Compound  Space group  System  experiment  Method  Remark  Theoretical VBM–CBM gap [eV]
barium magnesium aluminum iodide (BaMgAlI₇)  P1  -  -  HSE06 hybrid DFT  -  3.8
K6ZrTi2O9  Cm  -  -  HSE06 hybrid DFT  -  5.3
RbTaO₂(OH)₂  Ama2  -  -  GW (G₀W₀@r²SCAN)  -  5.2
Na₂O₂ (sodium peroxide)  P6̄2m  -  -  GW (G₀W₀@r²SCAN)  -  5.9
RbKGe2Cl6  P21/c  -  -  HSE06 hybrid DFT  -  4.4
rubidium zirconium selenide (RbZrSe₂)  R3̄m  -  -  r²SCAN+rVV10  -  0.0
thallium nickel sulfide (TlNi₂S₃)  R3̄m  -  -  r2SCAN meta-GGA  -  0.6
lithium strontium technetium oxide (LiSr₂TcO₆)  I4/m  -  -  HSE06 hybrid DFT  -  2.3
LiAgGe₂Cl₆  R3  -  -  HSE06 hybrid DFT  -  4.7
Cs₂S₂O₇ (caesium pyrosulfate)  C2  -  -  r2SCAN meta-GGA  -  5.8
ThNBr  P4/nmm  -  -  HSE06 hybrid DFT  -  3.7
barium holmium bismuth oxide (Ba₂HoBiO₆)  R3̄  -  -  HSE06 hybrid DFT  4f levels left out  3.8
intermetallic Y₂Zn₂Al  Immm  -  -  DFT (PBE)  -  0.0
La₄Bi₂O₆(SO₄)Se₂  Pc  -  -  r2SCAN meta-GGA  -  1.1
Rb₂PbGeBr₆  Pc  -  -  HSE06 hybrid DFT  -  2.5
MgSnN2  P-4m2  -  MgSnN2 (alloy, Fm-3m): band gap = 2.3 eV  HSE06 hybrid DFT  -  2.0
Ge₃SeS₂  Pnma  -  -  evGW0  -  1.9
Ba₂Be₃N₃Cl  P321  -  -  HSE06 hybrid DFT  -  0.8
HgIn₂S₄ (mercury indium sulfide)  I4̄  -  HgIn2S4 (spinel, Fd-3m): band gap = 2.0 eV  G0W0 with spin-orbit coupling  -  2.4
NaSnAs  Pca21  -  NaSnAs (P63mc): band gap = 0.65 eV (powder, diffuse reflectance)  r2SCAN meta-GGA  -  0.8
KSb₃O₅  P2₁/c  -  -  an optimally tuned hybrid with spin-orbit coupling  -  4.8
cesium indium fluoride (CsInF₄)  P4/mmm  -  -  r2SCAN meta-GGA  -  5.1
mercury niobium oxide (Hg₂Nb₂O₇)  Fd3̄m  -  band gap = 1.8 eV (n-type electrode)  HSE06 hybrid DFT  -  2.0
MnBr₃ (manganese tribromide)  P3̄1m  -  -  HSE06 hybrid DFT  -  0.0
scandium hafnium nickel hydride (ScHfNi₂H₆)  Amm2  -  -  r2SCAN meta-GGA  -  0.0
Rb3NbO4  Pmn21  -  -  GW (G₀W₀@r²SCAN)  -  5.9
CsBa₂GeS₄Cl  P2₁/c  -  CsBa2GeS4Cl (monoclinic): band gap = 3.33 eV  HSE06 hybrid DFT  -  3.8
sodium thallium scandium bromide (NaTl₂ScBr₆)  Fm3̄m  -  -  HSE06 hybrid DFT  -  4.3
KNaNb₂O₆ (sodium potassium niobate)  R3  start: r²SCAN  -  GW (G₀W₀@r²SCAN)  -  4.1
intermetallic LiSc₂Ir  Fm3̄m  -  -  r2SCAN meta-GGA  -  0.0
titanium tantalum hydride (TiTaH₃)  Cmme  -  -  r2SCAN meta-GGA  -  0.0
rubidium erbium oxide (RbErO₂)  R3̄m  -  -  HSE06 hybrid DFT  4f levels left out  5.1